- SrNi3B in Imma: PBEsol (remark: without LO-TO splitting) highest zone-center phonon frequency 615 cm⁻¹
- Ba4BiTe2Br in I4/mmm: r²SCAN+D3(BJ) calculated smallest direct gap 0.826 eV
- ordered Mg0.4Zn0.6Se0.2S0.2Te0.6 in C222_1: HSE06 calculated smallest direct gap 2.536 eV, hole mass (harmonic mean over directions) 0.371 m_e
- L12 VCo3, +2% biaxial strain in the (111) plane: r²SCAN volume 10.8 Å³ per atom [measured: unstrained VCo3 (P6/mmm): volume = 11.21 Å³/atom (diffraction)]
- hexagonal perovskite BaNiO3: PBEsol calculated smallest direct gap 1.155 eV
- Au7Cu in I4/mmm: HSE06 calculated band gap 0.00 eV
- MgZr3As in Pm-3m: SCAN volume 25.2 Å³ per atom
- In2AgAu3Sn3 in P3m1, +2.25% shear strain between [11-20] and [0001]: OFR2 energy relative to the unstrained cell 0.333 meV/atom, shear stress 0.256 GPa
- HfTiN2O in I4mm: LDA (remark: doubtful: it includes the strain energy of another functional's geometry) formation energy -2.42 eV per atom
- Hg4PbSe2Te3 in R3m: r²SCAN formation energy -0.23 eV per atom
- C40 CrSi2 in P6_222, -1% uniaxial strain along [0001]: HSE06 calculated band gap 1.21 eV [measured: unstrained CrSi2 (P6222): band gap = 0.3 eV (300 K)]
- V4Cu in Fmmm, at 12 GPa: MACE-MPA-0 (machine-learned potential) bulk modulus 229 GPa
- MnPt2Sn in Fm-3m: r²SCAN net magnetic moment 1.09 μB per atom
- chalcopyrite MgGeAs2: PBEsol volume 24.6 Å³ per atom
- Co3Pd5 in Pmm2: EAM (force field) bulk modulus 180 GPa
- HfTi2PdNi3As4 in Pm: LAK calculated band gap 0.00 eV